Calculated properties

Au in Fm-3m, neutral O interstitial, 27-atom cell, from the pure elements
functional: DFT-PBE
remark: doubtful
ΔEf: 1.53 eV

hexagonal cadmium(II) telluride, (11-20) face, thickness t = 9.3 Å
functional: RPBE+D3
valence band maximum below the vacuum level: 5.37 eV
lab value: CdTe (F-43m): ionisation energy 5.78 eV

tetragonal tungsten silicide in I4/mmm, (001) face, thickness t = 3.9 Å
functional: DFT-PBE
WF: 4.52 eV
lab value: WSi2 (I4/mmm): work function 4.7 eV (approximate mid-value of reported values)

rhombohedral boron nitride, atomically thin sheet, 5-layer stack
functional: HSE06@PBE
calculated Eg^dir: 5.527 eV
lab value: BN (hexagonal layered, P63/mmc): smallest direct gap 6.36 eV (film, 300 K, photocurrent excitation spectroscopy)

luzonite-type In0.25Ga0.75P
functional: GFN1-xTB (tight binding)
V/N: 23.1 Å³/atom

Sc2Ge2Se3S2 in P-3m1
functional: rev-vdW-DF2
V/N: 22.2 Å³/atom

ε-FeSi-type nickel monosilicide, (001) face, thickness t = 6.7 Å
functional: DFT-r2SCAN
WF: 4.67 eV
lab value: NiSi (Pnma): work function 4.82 eV

CsKPtCl3Br3 in R3m, (11-20) face, thickness t = 3.7 Å
functional: r2SCAN+D3(BJ)-ATM
CBM depth below vacuum: 4.53 eV